DFT results

Task: estimate the r²SCAN, harmonic result for YbAuAl (Pnma, No. 62).
Answer: mean force constant of Au by r2SCAN 94 N/m

Q: What does HSE06 give for CsSnF3 (R3c)?
A: The calculated least direct gap is 4.64 eV.

Task: estimate the r2SCAN result for La₂PoO₂ (I4/mmm, No. 139).
Answer: calculated band gap 2.09 eV

Q: What does PBEsol give for MgPd2Sn2 (P-4m2)?
A: The magnetic moment is 0.00 μB/atom.

Q: What does a learned potential, quasi-harmonic to first order, on a structure that the potential relaxed and DFT didn't give for La₂Hg₂Cd₁₂Zn₃ (R3̄m, No. 166)?
A: The mean linear thermal expansion at 300 K by a learned potential is 21.3 10⁻⁶/K, the mean Grüneisen parameter at 300 K by a learned potential is 2.35, the thermal pressure coefficient at 300 K by a learned potential is 4.52 MPa/K, the thermal expansion along a at 300 K by a learned potential is 22.4 10⁻⁶/K, the thermal expansion along b at 300 K by a learned potential is 22.4 10⁻⁶/K and the thermal expansion along c at 300 K by a learned potential is 18.9 10⁻⁶/K.

Q: What does PBE give for TiH₂ (titanium dihydride) (P6₃mc, No. 186)?
A: The calculated band gap is 0.00 eV.
As measured, TiH2 (Fm-3m) has a band gap of 0 eV (metallic, no gap).

Task: estimate the a learned potential, harmonic, on a structure that the potential relaxed and DFT didn't result for ScTc (Pm3̄m, No. 221).
Answer: lowest optical phonon at Γ (negative if imaginary) by a learned potential 243 cm⁻¹, highest phonon at Γ without the LO shift by a learned potential 243 cm⁻¹, lowest phonon among the waves that double the cell (negative if imaginary) by a learned potential 27 cm⁻¹, most imaginary phonon (negative, or 0 if there is none) by a learned potential 0 cm⁻¹, top of the phonon spectrum by a learned potential 263 cm⁻¹ and mean phonon frequency by a learned potential 153 cm⁻¹

Task: estimate the isotropic Eliashberg theory in PBEsol result for Na2Ag (I4/mcm).
Answer: superconducting temperature by isotropic Eliashberg theory 0.0 K

Task: estimate the HSE06 result for Ba₂PdThO₆ (Fm3̄m, No. 225).
Answer: magnetic moment 0.00 μB/atom

Q: What does r²SCAN+rVV10 give for CsIBr₂ (cesium dibromoiodide) (Pnma, No. 62) (temperature: 300)?
A: The share of the heat-carrying phonons' scattering that is by four-phonon collisions at 300 K by the Boltzmann equation in r2SCAN is 18 % and the free path beyond which half of the heat is carried at 300 K by the Boltzmann equation in r2SCAN is 4.1 nm.

Q: What does a calculation of effective masses (r²SCAN on HSE06+D3's structure, without spin-orbit coupling) give for NaMgAs (Pnma)?
A: The hole mass in the lightest direction is 0.34 mₑ, the hole mass in the heaviest direction is 2.68 mₑ, the holes' distance to the next band at their edge is 0.23 eV, the electrons' least distance to the next band, among the states near their edge is 0.48 eV, the holes' least distance to the next band, among the states near their edge is 0.01 eV and the mean mass of the heavier carrier in r2SCAN is 0.73 mₑ.

Q: What does r²SCAN, from the optical spectrum give for NbNi2Ir (Pmmn) (wavelength: 633, thickness: 10)?
A: The plasma energy of the free electrons is 2.48 eV.

Task: estimate the r2SCAN result for Cu₃Te₂ (P4̄2₁m, No. 113).
Answer: density 7.25 g/cm³, cohesive energy 3.32 eV/atom and states at Fermi level 0.755 per eV per atom

Q: What does r2SCAN give for InBr (indium(I) bromide) (Fm3̄m, No. 225)?
A: The magnetic moment is 0.00 μB/atom.

Q: What does r2SCAN give for RbLi₂F₃ (I4/mmm, No. 139)?
A: The quadrupole resonance frequency of ⁷Li is 0.034 MHz and the quadrupole coupling of ⁷Li is 0.068 MHz.

Task: estimate the PBEsol result for LiScPt₂ (Fm3̄m, No. 225) (wavelength: 633, thickness: 10).
Answer: yellowness b* 20, chroma C* 21, share of sunlight that a flat surface absorbs 28 %, transmittance of daylight through a film 10 nm thick 39 %, width of the hyperbolic range of photon energy 0.00 eV and contrast of the reflectance between polarisations at 633 nm 0 points